{"formula": "shandite-type Ni3Pb2Se2", "case": "(10-10) biaxial strain, ε = +1.5%", "experimental value": "unstrained Ni3Pb2Se2 (R-3m): volume 18.59 Å³/atom (diffraction)", "xc": "PW91", "V/N [Å^3/atom]": 20}
{"formula": "MgZnNBr", "sg": "R3m", "xc": "RPBE+D3", "V/N [Å^3/atom]": 16}
{"formula": "ScTaGe2Te2", "sg": "P4mm", "xc": "PBE", "V/N [Å^3/atom]": 21}
{"formula": "hexagonal lanthanum bromide", "experimental value": "volume 30.98 Å³/atom (diffraction)", "xc": "PBE", "V/N [Å^3/atom]": 32}
{"formula": "ordered Cr2Ga0.5Al0.5C", "sg": "P-6m2", "xc": "PET-OMat-S (machine-learned potential)", "V/N [Å^3/atom]": 11}
{"formula": "CuAsH4", "sg": "Cmmm", "case": "at 4 GPa", "xc": "rev-vdW-DF2", "V/N [Å^3/atom]": 8}
{"formula": "Co3NiSi8", "sg": "R-3m", "case": "pressurized to 5 GPa", "xc": "PBE", "V/N [Å^3/atom]": 13}
{"formula": "CoNi5Al6", "sg": "P2/m", "case": "(001) biaxial strain, ε = -0.8%", "xc": "MACE-MPA-0 (machine-learned potential)", "V/N [Å^3/atom]": 12}